When PtTe (R-3m) (+2.4% [1-100] uniaxial strain, lateral dimensions fixed) is calculated with N12-SX, the calculated band gap is 0.00 eV. Experimentally, unstrained PtTe (R-3m) has a band gap of 0 eV (a metal, no gap).
When normal spinel Mg2TiO4 is calculated with DFT-HSE06, the calculated band gap is 6.38 eV.
We ran DFT-HSE06 on La4CSeS2 (P2/m) and found that its calculated band gap is 0.00 eV.
When Ba4SnSiO8 (Pm) is calculated with DFT-HSE06, the calculated band gap is 4.84 eV.
We ran DFT-HSE06 on CoCu8 (I4/mmm) (in the unit cell of CoNi8) and found that its calculated band gap is 0.00 eV.
We ran rev-vdW-DF2 on Sr2AgZn (Amm2) and found that its calculated band gap is 0.00 eV.
We ran DFT-HSE06 on K5H4I (Immm) and found that its calculated band gap is 4.45 eV.
We ran DFT-r2SCAN on Ba2MgS2Br2 (I4/mmm) and found that its calculated band gap is 2.94 eV.
When Ba3Sr2CaF6 (C2/m) is calculated with DFT-r2SCAN, the calculated band gap is 0.00 eV.
We ran HSEsol+SOC on Ga4Bi3As (R3m) and found that its calculated band gap is 0.00 eV.
We ran GW (G₀W₀@r²SCAN) on Li4CuAsBrCl (Imm2) and found that its calculated band gap is 2.14 eV.
When ScNbMoGa (P4mm) (ε_biax = +1% in the (110) plane) is calculated with r²SCAN-L, the calculated band gap is 0.00 eV.
We ran DD-RSH-CAM on ScIn3AlN5 (R3m) (under uniaxial strain of +3% in the [1-100] direction) and found that its calculated band gap is 1.52 eV.
When Al5As4Sb (I-4) (+0.8% uniaxial strain along [001]) is calculated with DD-RSH-CAM, the calculated band gap is 1.96 eV.
We ran BEEF-vdW on RbCd5 (P6/mmm) (in the unit cell of RbAu5) and found that its calculated band gap is 0.00 eV.
When Sr2SeF2 (I4/mmm) is calculated with DFT-HSE06, the calculated band gap is 4.10 eV.